Calculated properties

Crystal	Space group	Theory	Result	experimental value
Na2Ti2Sb2O	I4/mmm	r²SCAN+D3	lattice parameter a 4.146 angstrom; c lattice constant 16.251 angstrom	a = 4.144, c = 16.561 Å (anti-K2NiF4 type)
BiAgCs$_{2}$Cl$_{6}$ double perovskite	-	PBE+D3	lattice parameter a 10.803 angstrom	a = 10.777 Å (double perovskite)
hexagonal AlCe$_{3}$	-	r²SCAN0	lattice parameter a 7.197 angstrom; c lattice constant 5.446 angstrom	a = 7.05, c = 5.462 Å (α, A3)
kamiokite (Mo$_{3}$Fe$_{2}$O$_{8}$)	-	rVV10	lattice parameter a 5.861 angstrom; c lattice constant 9.911 angstrom	a = 5.773, c = 10.054 Å (hexagonal kamiokite, paramagnetic, 300 K, powder X-ray diffraction refinement)
NiTa$_{2}$S$_{5}$	Cmcm	rev-vdW-DF2	lattice parameter a 3.395 angstrom; lattice constant b 12.177 angstrom; c lattice constant 15.095 angstrom	a = 3.415, b = 12.146, c = 15.097 Å (orthorhombic, earlier experimental structure determination, on the paper's own axes)
D022 Ni$_{3}$V	I4/mmm	LDA	lattice parameter a 3.444 angstrom; c lattice constant 7.036 angstrom	a = 3.542, c = 7.173 Å (D022)
kesterite SnZnCu$_{2}$S$_{4}$	-	PBE0	lattice parameter a 5.450 angstrom; c lattice constant 10.856 angstrom	a = 5.434, c = 10.856 Å (kesterite, single crystal, single-crystal XRD)
BiVO2(SeO3)2	P21/c	vdW-DF-cx	lattice parameter a 6.777 angstrom; lattice constant b 7.143 angstrom; c lattice constant 27.048 angstrom; β 90.42 deg	-
Pb$_{3}$Sc$_{5}$	P6$_{3}$/mcm	RPBE	lattice parameter a 8.647 angstrom; c lattice constant 6.270 angstrom	a = 8.467, c = 6.158 Å (diffraction)
CrP$_{4}$	C2/c	LDA	lattice parameter a 5.118 angstrom; lattice constant b 10.579 angstrom; c lattice constant 5.585 angstrom; β 110.08 deg	a = 5.191, b = 10.76, c = 5.771 Å (on the paper's own axes)
KAsSe$_{2}$	Cc	vdW-DF-cx	lattice parameter a 7.744 angstrom; lattice constant b 10.442 angstrom; c lattice constant 12.626 angstrom; β 108.21 deg	-
ICl	P2$_{1}$/c	GGA-PBEsol	lattice parameter a 12.364 angstrom; lattice constant b 4.329 angstrom; c lattice constant 11.706 angstrom; β 114.08 deg	-